Sc2Pt (Pnma): theory against experiment

### Volume
| source | value | notes |
|---|---|---|
| measured | 20.24 Å³/atom | diffraction |
| PET-MAD-S 1.6 (machine-learned potential) | 20.22 Å³/atom | calculated |
| PBE | 20.54 Å³/atom | calculated |
| r2SCAN | 20.35 Å³/atom | calculated |